First-principles data

Crystal	Space group	System	Method	Remark	Result	measured
GaLa₅	Cmmm	-	DFT (r2SCAN)	doubtful: two programs disagree under PBEsol	cell length b 16.27 Å	-
SnZn₂In₃	P4/mmm	on the lattice of Mg3Zn2Sn	DFT (LDA)	-	DOS within ~0.2 eV of E_F 0.402 states/eV per atom	-
SiO₂	C222₁	at 4 GPa	DFT (LDA)	-	V/N 12.5 Å3/atom	SiO2 (C2221) at ambient pressure: volume 15.08 Å³/atom (diffraction)
CsRb3Sb2F10	Amm2	-	TPSSh	doubtful: it includes the strain energy of another functional's geometry	mixing energy relative to Rb₂SbF₅ and Cs₂SbF₅ in the Cmcm structure 2.269 meV/atom	-